DFT results

Within r2SCAN, N3 O1 Zr4 (space group Cmmm, #65) is found to have an elastic Debye temperature of 607.3 K.
Within PBEsol, Co1 Hf1 Nb1 Si2 (space group C2/m, #12) is found to have an elastic Debye temperature of 485.6 K.
Within PBEsol, SrY2Ni4Ga2 (space group C2/m) is found to have an elastic Debye temperature of 294.8 K.
Ba2PbF6 (space group Immm) was studied in r2SCAN, where its elastic Debye temperature equals 259.6 K.
Cl1 N2 Sr2 (space group C2/c, #15) was studied in PBEsol, where its elastic Debye temperature equals 305.2 K.
Nb2ZrCr (space group Cmmm) was studied in r2SCAN, where its elastic Debye temperature equals 243.1 K.
Cl6 Ge1 Na2 Pb1 (space group R3, #146) was studied in PBEsol, where its elastic Debye temperature equals 153.4 K.
Ba1 Ru1 Y3 (space group Pmma, #51) was studied in PBEsol, where its elastic Debye temperature equals 211.7 K.
Within PBEsol, Ge1 Te2 Y3 (space group C2/m, #12) is found to have an elastic Debye temperature of 284.3 K.
Cu2 La1 Si2 (space group Fmmm, #69) was studied in r2SCAN, where its elastic Debye temperature equals 437.2 K. As measured, Cu2 La1 Si2 (I4/mmm) has a Debye temperature of 410 K (polycrystal, calorimetric, low-temperature specific heat by thermal relaxation).
Within MACE-MPA-0 (machine-learned potential), Hf6 Nb6 Si1 Sn3 (space group R-3, #148) is found to have an elastic Debye temperature of 297.5 K.
Within PET-OMat-S (machine-learned potential), Cd4 S2 Te3 Zn1 (space group Cm, #8) is found to have an elastic Debye temperature of 189.0 K.
Within PBEsol, Al1 Ga3 Se8 Zn2 (space group R-3m, #166) is found to have an elastic Debye temperature of 277.3 K.
TiNb3Co4Cu2 (space group Amm2) was studied in PET-OMat-S (machine-learned potential), where its elastic Debye temperature equals 358.3 K.
Within r2SCAN, Ni2 Pd1 Pt3 Si6 (space group Pmm2, #25) is found to have an elastic Debye temperature of 384.5 K.
Cd1 Mg2 Se4 Zn1 (space group I-42m, #121) was studied in PBEsol, where its elastic Debye temperature equals 226.6 K.
Within r2SCAN, CsPbBr3 (space group Cmcm) is found to have an elastic Debye temperature of 118.5 K.
Ca1 In4 Ti2 (space group I4/mmm, #139) was studied in HSE06, where its elastic Debye temperature equals 303.7 K.
Within PBEsol, Hf2 Pd1 Si2 (space group C2/m, #12) is found to have an elastic Debye temperature of 372.7 K.
Sr4CaCdPNBi2 (space group P4mm) was studied in PBEsol, where its elastic Debye temperature equals 235.6 K.
Within PBEsol, Cl3 K1 Mn1 (space group P21/m, #11) (remark: not the ground state) is found to have an elastic Debye temperature of 164.4 K.
Ga2 Se4 Te1 (space group I4/m, #87) was studied in PBEsol, where its elastic Debye temperature equals 219.0 K.
Within PBEsol, Rb2CdSnTe4 (space group I-42m) is found to have an elastic Debye temperature of 134.8 K.
Al2 C3 Nb2 (space group C2/m, #12) was studied in PET-OMAD-S (machine-learned potential), where its elastic Debye temperature equals 577.2 K.
Within PBEsol, Cs4BeP2 (space group R-3m) is found to have an elastic Debye temperature of 138.3 K.
Ge1 Mg2 O6 Si1 (space group Cm, #8) was studied in PBEsol, where its elastic Debye temperature equals 500.4 K.
Within PBEsol, Ta1 V5 W6 (space group Immm, #71) is found to have an elastic Debye temperature of 310.2 K.
SrCa2N2 (space group P-3m1) was studied in PBEsol, where its elastic Debye temperature equals 368.6 K.
InAl2B2As5 (space group Cm) was studied in SevenNet-0+D3(BJ) (machine-learned potential), where its elastic Debye temperature equals 299.7 K.
ordered In0.75Ga0.25Se (space group Pm-3m, #221) was studied in r2SCAN (remark: doubtful), where its elastic Debye temperature equals 220.3 K.
Within PBEsol, Cs2Ni3Te4 (space group Fmmm) is found to have an elastic Debye temperature of 134.8 K.
Ga1 Ni3 Y4 (space group Pmm2, #25) was studied in PET-OMat-S (machine-learned potential), where its elastic Debye temperature equals 212.3 K.